DFT results

| compound | space group | case | theory | remark | result | expt. |
|---|---|---|---|---|---|---|
| Au3Cu3Sn2 | Amm2 | +1.12% shear strain between [001] and [100] | LDA | - | near-Fermi-level density of states (DOS, window half-width ≈ 0.2 eV) 0.260 states/eV per atom; elastic strain energy 0.277 meV/atom; shearing stress 0.502 GPa | - |
| Ti$_2$NbN$_3$ | P$\bar{3}$m1 | cell parameters taken from Zr$_2$NbN$_3$ | PW91 | - | near-Fermi-level density of states (DOS, window half-width ≈ 0.2 eV) 0.568 states/eV per atom | - |
| manganese monoantimonide | P6$_3$/mmc | - | PBEsol | - | near-Fermi-level density of states (DOS, window half-width ≈ 0.2 eV) 0.755 states/eV per atom; average band velocity magnitude at E$_F$ 3.039 10⁵ m/s; spin polarization ratio near the Fermi energy -25.74 %; largest on-site spin moment 2.876 Bohr magnetons | ordered moment = 3.3 μB (powder, for Mn, 293 K, form factor extrapolated to H = 0, neutron diffraction) |
| W$_2$Ru$_3$ | Fmmm | cell parameters taken from W$_2$Mo$_3$ | PBE | - | near-Fermi-level density of states (DOS, window half-width ≈ 0.2 eV) 1.627 states/eV per atom | - |
| bcc gold | - | - | LAK | doubtful | near-Fermi-level density of states (DOS, window half-width ≈ 0.2 eV) 0.272 states/eV per atom | - |
| TaTiRu2Co2 | Imm2 | -1.5% biaxial strain in the (010) plane | rev-vdW-DF2 | - | near-Fermi-level density of states (DOS, window half-width ≈ 0.2 eV) 1.234 states/eV per atom; elastic strain energy 7.779 meV/atom; average of the two in-plane principal stresses (tension taken as positive) -6.112 GPa | - |
| TaNb3C4 | P-6m2 | - | PBE | - | near-Fermi-level density of states (DOS, window half-width ≈ 0.2 eV) 0.499 states/eV per atom | - |
| Cu$_2$CdPb | Fm$\bar{3}$m | - | PBE | - | near-Fermi-level density of states (DOS, window half-width ≈ 0.2 eV) 0.314 states/eV per atom; average band velocity magnitude at E$_F$ 11.22 10⁵ m/s | - |
| VTa$_2$C$_3$ | P$\bar{3}$m1 | - | LAK | - | near-Fermi-level density of states (DOS, window half-width ≈ 0.2 eV) 0.385 states/eV per atom | - |
| PdNiSi$_2$ | Pmn2$_1$ | - | PBEsol | - | near-Fermi-level density of states (DOS, window half-width ≈ 0.2 eV) 0.248 states/eV per atom | - |
| Co$_2$PtNi$_2$ | R3m | - | LDA (VWN) | - | near-Fermi-level density of states (DOS, window half-width ≈ 0.2 eV) 1.208 states/eV per atom; spin polarization ratio near the Fermi energy -71.76 %; largest on-site spin moment 1.746 Bohr magnetons | - |
| α-elemental tin | Fd$\bar{3}$m | - | LDA | - | near-Fermi-level density of states (DOS, window half-width ≈ 0.2 eV) 0.064 states/eV per atom; isotropic shear modulus μ (Hill approximation) 22.61 GPa; VRH-averaged elastic modulus E 58.06 GPa; elastic stiffness coefficient c$_{11}$ 66.10 GPa; elastic stiffness coefficient c$_{12}$ 34.22 GPa; elastic stiffness coefficient c$_{44}$ 28.57 GPa | C11 = 69 GPa (cubic, single crystal), C12 = 33 GPa (inelastic neutron scattering data), C44 = 36.2 GPa (inelastic neutron scattering); Sn (I41/amd): Young's modulus = 44.3 GPa (tensile); Sn (β (tetragonal), I41/amd): shear modulus = 20.6 GPa |
| ordered SrSnSe$_{1.5}$Te$_{1.5}$ | Cm | cell parameters taken from Ca$_2$Sn$_2$Se$_3$Te$_3$ | PBE | - | near-Fermi-level density of states (DOS, window half-width ≈ 0.2 eV) 0.178 states/eV per atom | - |
| ZrNbCN | P4/mmm | - | WC | - | near-Fermi-level density of states (DOS, window half-width ≈ 0.2 eV) 0.373 states/eV per atom; average band velocity magnitude at E$_F$ 7.590 10⁵ m/s | - |
| TaW$_4$N$_5$ | P$\bar{6}$m2 | cell parameters taken from TaNb$_4$N$_5$ | PBEsol | - | near-Fermi-level density of states (DOS, window half-width ≈ 0.2 eV) 0.466 states/eV per atom | - |
| PbTi$_2$SnS$_6$ | P4/mmm | - | PW91 | doubtful | near-Fermi-level density of states (DOS, window half-width ≈ 0.2 eV) 0.271 states/eV per atom | - |
| MnCoFe$_2$ | C2/m | shear strain of +3.38% between the [100] and [010] directions | LDA | - | near-Fermi-level density of states (DOS, window half-width ≈ 0.2 eV) 1.685 states/eV per atom; average band velocity magnitude at E$_F$ 2.741 10⁵ m/s; largest on-site spin moment 0.000 Bohr magnetons | - |
| CdGeCO | P3m1 | cell parameters taken from SnGeCO | RPBE | - | near-Fermi-level density of states (DOS, window half-width ≈ 0.2 eV) 0.529 states/eV per atom; average band velocity magnitude at E$_F$ 3.661 10⁵ m/s | - |
| MnP-type palladium monosilicide | - | - | PBE | - | near-Fermi-level density of states (DOS, window half-width ≈ 0.2 eV) 0.265 states/eV per atom | - |
| C15 ScIr$_2$ | Fd$\bar{3}$m | - | r2SCAN | - | near-Fermi-level density of states (DOS, window half-width ≈ 0.2 eV) 0.608 states/eV per atom | - |
| ordered CrP$_{0.5}$As$_{0.5}$ | Pmn2$_1$ | +1% strain applied along the [010] axis | TPSS | - | near-Fermi-level density of states (DOS, window half-width ≈ 0.2 eV) 0.847 states/eV per atom; spin polarization ratio near the Fermi energy 38.55 %; largest on-site spin moment 1.037 Bohr magnetons | - |
| TaNbCN | P4/mmm | +1.5% strain applied along the [001] axis | PBEsol | - | near-Fermi-level density of states (DOS, window half-width ≈ 0.2 eV) 0.403 states/eV per atom; average band velocity magnitude at E$_F$ 8.145 10⁵ m/s | - |
| NbWTe₄ | - | 2D form | r2SCAN+rVV10 | - | near-Fermi-level density of states (DOS, window half-width ≈ 0.2 eV) 0.583 states/eV per atom | - |
| TiNbAlC | P$\bar{3}$m1 | - | PBEsol | - | near-Fermi-level density of states (DOS, window half-width ≈ 0.2 eV) 0.303 states/eV per atom | - |